Computed values

Calculations on CoTi<sub>4</sub>W (No. 65) with DFT (PBEsol) yield a volume of 15 A^3/atom.
Calculations on C54H58Ge2 (P-1) with HSE06+D3(BJ) yield a calculated band gap of 1.1 eV.
Calculations on Au<sub>2</sub>V (No. 63) with DFT (PBEsol) yield a mean density of states in a window of roughly ±0.4 eV centred on E<sub>F</sub> of 0.934 states/eV per atom and a max. atomic spin moment m<sub>s</sub> of 1.859 μB.
With rVV10, we obtain for C<sub>12</sub>H<sub>4</sub>F<sub>4</sub>Cl<sub>2</sub>O<sub>2</sub> (No. 2) a formation energy from the elements of -0.5 eV/atom.
With DFT-LDA, we obtain for GeTe<sub>3</sub>Tl (No. 11) (under 2 GPa pressure) a calculated band gap of 0.0 eV.
Calculations on BiGaO<sub>8</sub>Ta<sub>2</sub> (No. 8) with TASK yield a directional harmonic mean hole mass ⟨1/m<sub>h</sub>*⟩⁻¹ of 1.397 mₑ.
Calculations on AlAsC<sub>2</sub>Mn<sub>4</sub> (No. 187) (FM) with r2SCAN meta-GGA yield an a of 2.962 angstrom, a length of lattice vector c of 11.97 angstrom, a density of 6.308 g/cm3 and an average nearest-neighbor distance ⟨d<sub>NN</sub>⟩ of 2.146 angstrom.
With PBEsol+U, we obtain for HfV2WO10 (P4) a calculated smallest direct gap of 1.273 eV.
With mBEEF, we obtain for InGa3BAs5 (R3m) a volume of 22 A^3/atom.
With DFT (PBEsol), we obtain for CdCu<sub>2</sub>Se<sub>4</sub>Si (No. 121) a C<sub>13</sub> of 58.63 GPa, a C<sub>33</sub> of 85.83 GPa, a C<sub>44</sub> of 35.01 GPa, a ν<sub>H</sub> of 0.337, a polycrystalline longitudinal elastic wave velocity v<sub>l</sub> of 4.341 km s⁻¹ and an aggregate shear-wave velocity V<sub>S</sub> of 2.153 km s⁻¹.
Calculations on Sb4Se3 (R-3m) (+1.5% biaxial strain in the (0001) plane) with HSE06+D3(BJ) yield a volume of 27 A^3/atom.
With PBEsol+D3(BJ), we obtain for Bi<sub>4</sub>Cd<sub>3</sub>Cu<sub>4</sub>Mg (No. 215) a mean density of states in a window of roughly ±0.4 eV centred on E<sub>F</sub> of 0.322 states/eV per atom.
Calculations on Cu<sub>2</sub>O<sub>3</sub>Sr (No. 59) (-3% strain along [001], no Poisson relaxation) with DFT (PBEsol) yield a mean density of states in a window of roughly ±0.4 eV centred on E<sub>F</sub> of 0.304 states/eV per atom, an elastic strain energy of 4.466 meV/atom and a uniaxial normal stress (compression negative) of -3.366 GPa.
Calculations on Hf<sub>4</sub>Se<sub>8</sub>Te<sub>2</sub>Zr (No. 156) (under 4 GPa pressure) with OFR2 yield a mean density of states in a window of roughly ±0.4 eV centred on E<sub>F</sub> of 0.185 states/eV per atom.
With DFT (PBEsol), we obtain for FeIr<sub>3</sub>Pd<sub>3</sub> (No. 8) (remark: not the ground state) a net spin moment of 0.5 μ_B/atom.
With DFT (PBEsol), we obtain for manganese(IV) oxide (No. 58) (+1.5% biaxial (001) strain at constant perpendicular cell length) a mean density of states in a window of roughly ±0.2 eV centred on E<sub>F</sub> of 0.252 states/eV per atom, a max. atomic spin moment m<sub>s</sub> of 2.458 μB, an elastic strain energy of 6.332 meV/atom and a mean in-plane stress (negative in compression) of 7.750 GPa. Experiment gives unstrained MnO2 (P42/mnm) an ordered moment of 2.34 μB (for Mn).
Calculations on Cd<sub>2</sub>Mg<sub>2</sub>S<sub>5</sub>Zn (No. 1) (P1-ordered, unlike-pair fraction 60%) with PET-OMAD-S+D3(BJ) (machine-learned potential) yield an aggregate shear-wave velocity V<sub>S</sub> of 2.204 km s⁻¹ and a Debye temperature derived from elastic moduli of 264.1 K.
With rSCAN, we obtain for C<sub>6</sub>Ge<sub>6</sub>Si<sub>3</sub>Sn (No. 6) (-1% (001) biaxial strain) a m<sub>e</sub>* of 0.32 mₑ.
With r2SCAN meta-GGA, we obtain for WC-type tantalum(III) nitride (-2.4% (10-10) biaxial strain) a length of lattice vector c of 2.815 angstrom, a density of 15.57 g/cm3, an average nearest-neighbor distance ⟨d<sub>NN</sub>⟩ of 2.187 angstrom, a minimum first-shell distance around Ta of 2.187 angstrom, a longest Ta bond length in the first coordination shell of 2.215 angstrom and a lattice strain perpendicular to the (10-10) planes of 1.319 %. Measurements on unstrained TaN (P-6m2) find a = 2.934, c = 2.883 Å (powder XRD refinement). Measurements on unstrained TaN (hexagonal) find a density of 13.7 g/cm³ (298 K).
With MACE-MPA-0 (machine-learned potential), we obtain for Al<sub>8</sub>Fe<sub>4</sub>Ti (No. 139) (under 5 GPa pressure) a C<sub>44</sub> of 74.27 GPa, a ν<sub>H</sub> of 0.250, a polycrystalline longitudinal elastic wave velocity v<sub>l</sub> of 7.677 km s⁻¹, an aggregate shear-wave velocity V<sub>S</sub> of 4.432 km s⁻¹ and a Debye temperature derived from elastic moduli of 618.0 K.
With PET-OMat-S (machine-learned potential), we obtain for Y2MnPt9 (I4/mmm) (remark: not the ground state) a volume of 17 A^3/atom.
Calculations on C<sub>8</sub>O<sub>4</sub>Te<sub>2</sub> (No. 58) (+3% biaxial (001) strain at constant perpendicular cell length) with rVV10 yield a minimum optical phonon frequency ω<sub>min</sub> at the Γ point (imaginary modes negative) of 23.11 1/cm.
Calculations on HfMn<sub>2</sub>O<sub>8</sub>W (No. 65) with HSE12s yield a max. atomic spin moment m<sub>s</sub> of 3.836 μB.
With r2SCAN meta-GGA, we obtain for ZnGe2O5 (P-1) a formation energy from the elements of -1.8 eV/atom.
Calculations on S<sub>4</sub>Te<sub>2</sub>Ti<sub>3</sub> (No. 164) with TPSS (remark: doubtful: it includes the strain energy of another functional's geometry) yield a formation energy from the elements of -1.1 eV/atom.
Calculations on CrCu<sub>3</sub> (No. 139) (fixed CrAl<sub>3</sub> cell) with r2SCAN+rVV10 yield a mean density of states in a window of roughly ±0.4 eV centred on E<sub>F</sub> of 0.363 states/eV per atom and a max. atomic spin moment m<sub>s</sub> of 3.761 μB.
With MACE-MPA-0 (machine-learned potential), we obtain for Al4SbAs3 (Amm2) a G<sub>VRH</sub> of 30.52 GPa, a Young's modulus (Voigt–Reuss–Hill average) of 80.08 GPa, a ν<sub>H</sub> of 0.312, a Vickers hardness predicted by an empirical model of 4.609 GPa, a polycrystalline longitudinal elastic wave velocity v<sub>l</sub> of 5.411 km s⁻¹ and an aggregate shear-wave velocity V<sub>S</sub> of 2.829 km s⁻¹.
Calculations on Ti3Fe4Ga (P4/mmm) with AM05 (remark: doubtful) yield a mean density of states in a window of roughly ±0.2 eV centred on E<sub>F</sub> of 0.668 states/eV per atom.
With SevenNet-0 (machine-learned potential), we obtain for Cd<sub>2</sub>InRh<sub>3</sub> (No. 123) a G<sub>VRH</sub> of 39.64 GPa, a Young's modulus (Voigt–Reuss–Hill average) of 109.0 GPa, a C<sub>11</sub> of 170.7 GPa, a C<sub>12</sub> of 133.7 GPa, a C<sub>13</sub> of 132.1 GPa and a C<sub>33</sub> of 170.0 GPa.
With PBEsol+D3(BJ), we obtain for germanium disulphide (No. 122) (+1% (100) biaxial strain) a m<sub>e</sub>* of 0.59 mₑ.
Calculations on silver antimony disulfide (No. 141) with DFT-LDA yield a ΔE (vs. C2/c phase) of 29.28 meV/atom.
With DFT-LDA, we obtain for Al<sub>10</sub>Cu<sub>2</sub>NbTaTi<sub>2</sub> (No. 139) (remark: doubtful: it includes the strain energy of another functional's geometry) a formation energy from the elements of -0.2 eV/atom.